{"compound": "polar orthorhombic zirconia(100)", "system": "t_film = 7.9 Å", "method": "PBE0@PBE", "remark": "doubtful: a label or description may not fit the structure that was computed", "computed band-gap energy [eV]": 6.26, "experiment": "bulk ZrO2 (phase not stated): band gap 5.8 eV (indirect)"}
{"compound": "yttrium chloride", "space_group": "C2/m", "system": "nanosheet, 2L", "method": "rSCAN", "computed band-gap energy [eV]": 5.32}
{"compound": "orthorhombic-I hafnium oxide", "method": "PBEsol", "computed band-gap energy [eV]": 3.93, "experiment": "HfO2 (monoclinic, P21/c): band gap 5.7 eV"}
{"compound": "zinc-blende AlAs", "space_group": "F-43m", "method": "HSEsol", "computed band-gap energy [eV]": 2.08, "experiment": "band gap 2.15 eV (zinc blende, 300 K, indirect)"}
{"compound": "GaAl3N4", "space_group": "P-43m", "method": "PBEsol", "computed band-gap energy [eV]": 3.31, "experiment": "GaAl3N4 (alloy, P63mc): band gap 5.2 eV (film, doped, 295 K, photoluminescence)"}
{"compound": "thortveitite-type In2Ge2O7", "space_group": "C2/m", "system": "(110) surface, 10.6 Å film", "method": "HSE06@PBE", "computed band-gap energy [eV]": 3.15, "experiment": "bulk In2Ge2O7 (C2/m): band gap 4.43 eV"}
{"compound": "NaLaTe2", "space_group": "R-3m", "method": "HSE06@PBE", "computed band-gap energy [eV]": 2.08}
{"compound": "alpha-NaS", "space_group": "P-62m", "system": "(10-10) surface, 17.7 Å film", "method": "HSE06", "computed band-gap energy [eV]": 1.50}
{"compound": "ScInN2", "space_group": "C2/m", "system": "(010) surface, 8.2 Å film", "method": "vdW-DF2", "computed band-gap energy [eV]": 0.00}
{"compound": "In4As3P", "space_group": "Cm", "method": "PBE", "computed band-gap energy [eV]": 0.00}
{"compound": "Bi2SSeTe", "space_group": "R3m", "system": "nanosheet, 3L", "method": "HSE06@PBE", "computed band-gap energy [eV]": 0.48}
{"compound": "MgCdTi2O6", "space_group": "R3", "method": "PBE", "computed band-gap energy [eV]": 3.11}
{"compound": "AlPd(001)", "space_group": "P213", "system": "t_film = 7.4 Å", "method": "PBE", "computed band-gap energy [eV]": 0.00}
{"compound": "PtHfSi(001)", "space_group": "Pnma", "system": "t_film = 15.0 Å", "method": "PBEsol", "computed band-gap energy [eV]": 0.00}
{"compound": "CoPdGe", "space_group": "P4/nmm", "system": "(100) surface, 5.4 Å film", "method": "optB88-vdW", "computed band-gap energy [eV]": 0.00}
{"compound": "rhombohedral SbI3", "space_group": "R-3", "method": "PBEsol+D3", "computed band-gap energy [eV]": 2.02, "experiment": "band gap 2.1 eV (single crystal, 295 K, optical absorption)"}
{"compound": "GaAl2Te2S2", "space_group": "Pm", "method": "HSE06", "computed band-gap energy [eV]": 0.90}
{"compound": "δ′-Ti2N", "space_group": "I41/amd", "system": "(001) surface, 11.1 Å film", "method": "PBE", "computed band-gap energy [eV]": 0.00}
{"compound": "BiSbTe3", "space_group": "R3m", "system": "nanosheet, 2L", "method": "vdW-DF-cx", "computed band-gap energy [eV]": 0.43}
{"compound": "TiPtSi2", "space_group": "Pmn21", "method": "PBEsol", "computed band-gap energy [eV]": 0.00}
{"compound": "Ge2SbBiS5", "space_group": "P3m1", "system": "nanosheet, 1 ML", "method": "LDA", "computed band-gap energy [eV]": 0.66}
{"compound": "AlInO3", "space_group": "Cm", "method": "HSE06@PBE", "computed band-gap energy [eV]": 3.62}
{"compound": "YKF2I2", "space_group": "R3m", "system": "nanosheet, 2L", "method": "PBE+D3(BJ)", "computed band-gap energy [eV]": 0.00}
{"compound": "PtPdGeSi", "space_group": "P4mm", "method": "PBE", "computed band-gap energy [eV]": 0.00}